{"compound": "Nb6Si2BC", "space_group": "C2/m", "system": "on the lattice of Zr6Si2BC", "method": "r2SCAN", "D(E) averaged from about 0.2 eV below to about 0.2 eV above EF [states/eV per atom]": 0.516}
{"compound": "MgCdHg2Se4", "space_group": "P4mm", "method": "BEEF-vdW", "D(E) averaged from about 0.2 eV below to about 0.2 eV above EF [states/eV per atom]": 0.475}
{"compound": "HfTi2Ga4", "space_group": "Immm", "system": "P = 16 GPa", "method": "r2SCAN", "D(E) averaged from about 0.2 eV below to about 0.2 eV above EF [states/eV per atom]": 0.380}
{"compound": "LaGa2", "space_group": "P6/mmm", "system": "+2% uniaxial strain along [1-100]", "method": "PBEsol+SOC", "D(E) averaged from about 0.2 eV below to about 0.2 eV above EF [states/eV per atom]": 0.564, "average Fermi velocity [10⁵ m/s]": 4.525}
{"compound": "Au4CuAg4", "space_group": "I-42m", "method": "HSEsol", "D(E) averaged from about 0.2 eV below to about 0.2 eV above EF [states/eV per atom]": 0.223}
{"compound": "CuGeIn2O5", "space_group": "P3m1", "method": "r2SCAN+rVV10", "D(E) averaged from about 0.2 eV below to about 0.2 eV above EF [states/eV per atom]": 0.381}
{"compound": "WPd8", "space_group": "I4/mmm", "method": "PBEsol", "D(E) averaged from about 0.2 eV below to about 0.2 eV above EF [states/eV per atom]": 0.772, "polycrystalline shear modulus in the Voigt-Reuss-Hill approximation [GPa]": 81.92, "Young's modulus (Voigt–Reuss–Hill average) [GPa]": 219.0, "elastic stiffness coefficient c11 [GPa]": 350.3, "elastic stiffness coefficient c12 [GPa]": 128.7, "elastic stiffness coefficient c13 [GPa]": 189.2}
{"compound": "BaIn4GeSi2", "space_group": "P4/mmm", "method": "r2SCAN", "D(E) averaged from about 0.2 eV below to about 0.2 eV above EF [states/eV per atom]": 0.418}
{"compound": "Sc2CdGa2", "space_group": "P4/mbm", "method": "SCAN", "D(E) averaged from about 0.2 eV below to about 0.2 eV above EF [states/eV per atom]": 0.603}
{"compound": "Cd3In", "space_group": "Pm-3m", "system": "(001) biaxial strain, ε = +2.4%", "method": "PBEsol+D3(BJ)", "D(E) averaged from about 0.2 eV below to about 0.2 eV above EF [states/eV per atom]": 0.373, "average Fermi velocity [10⁵ m/s]": 13.10}
{"compound": "MnCo4Ga3", "space_group": "Pmmm", "system": "(100) biaxial strain, ε = +0.8%", "method": "PBEsol", "D(E) averaged from about 0.2 eV below to about 0.2 eV above EF [states/eV per atom]": 0.549, "spin polarisation near the Fermi level [%]": 45.27, "maximum local spin moment [μB]": 2.820, "strain energy [meV per atom]": 0.890, "mean biaxial stress (tension positive) [GPa]": 1.552}
{"compound": "Cu2GaTiS4", "space_group": "I-4", "system": "lattice fixed to that of Cu2GaAlS4", "method": "PBEsol", "D(E) averaged from about 0.2 eV below to about 0.2 eV above EF [states/eV per atom]": 0.354, "spin polarisation near the Fermi level [%]": 90.80, "maximum local spin moment [μB]": 0.751}
{"compound": "Cu2NiSn", "space_group": "P4/mmm", "method": "HISS", "D(E) averaged from about 0.2 eV below to about 0.2 eV above EF [states/eV per atom]": 0.263, "average Fermi velocity [10⁵ m/s]": 11.10}
{"compound": "TiSe2", "space_group": "P42/mnm", "method": "LDA", "D(E) averaged from about 0.2 eV below to about 0.2 eV above EF [states/eV per atom]": 0.232}
{"compound": "Y3GaSe2", "space_group": "Immm", "system": "P = 6 GPa", "method": "OFR2", "D(E) averaged from about 0.2 eV below to about 0.2 eV above EF [states/eV per atom]": 0.210}
{"compound": "CrRhAs", "space_group": "P-62m", "system": "moments aligned ↑↑↓", "method": "PBEsol", "D(E) averaged from about 0.2 eV below to about 0.2 eV above EF [states/eV per atom]": 0.701, "spin polarisation near the Fermi level [%]": -7.66, "maximum local spin moment [μB]": 3.037, "total energy with respect to the solution started from parallel spins [meV per Cr atom]": -56.78, "experiment": "CrRhAs (P-62m): ordered moment 2.21 μB (for Cr, 3.5 K, neutron powder diffraction)"}
{"compound": "Nb4Si3", "space_group": "I4/mmm", "method": "PBEsol", "D(E) averaged from about 0.2 eV below to about 0.2 eV above EF [states/eV per atom]": 0.566}
{"compound": "NiRhTe", "space_group": "F-43m", "method": "HSE06", "D(E) averaged from about 0.2 eV below to about 0.2 eV above EF [states/eV per atom]": 0.700, "average Fermi velocity [10⁵ m/s]": 6.158}
{"compound": "UMn2", "space_group": "Imma", "method": "HSEsol", "D(E) averaged from about 0.2 eV below to about 0.2 eV above EF [states/eV per atom]": 0.945}
{"compound": "Cr2PtB2", "space_group": "Immm", "system": "on the lattice of Cr2NiB2", "method": "LDA", "D(E) averaged from about 0.2 eV below to about 0.2 eV above EF [states/eV per atom]": 0.657}
{"compound": "CaCu3PdZn2", "space_group": "Fmm2", "system": "+1.6% biaxial strain in the (001) plane", "method": "vdW-DF", "D(E) averaged from about 0.2 eV below to about 0.2 eV above EF [states/eV per atom]": 0.361}
{"compound": "Hf2InP", "space_group": "P63/mmc", "method": "TPSS", "D(E) averaged from about 0.2 eV below to about 0.2 eV above EF [states/eV per atom]": 0.292}
{"compound": "Si5CSn4", "space_group": "R3m", "system": "P = 3 GPa", "method": "r2SCAN", "D(E) averaged from about 0.2 eV below to about 0.2 eV above EF [states/eV per atom]": 0.059}
{"compound": "LiY2Cu2", "space_group": "P4/mbm", "system": "P = 8 GPa", "method": "r2SCAN+rVV10", "remark": "doubtful", "D(E) averaged from about 0.2 eV below to about 0.2 eV above EF [states/eV per atom]": 0.688}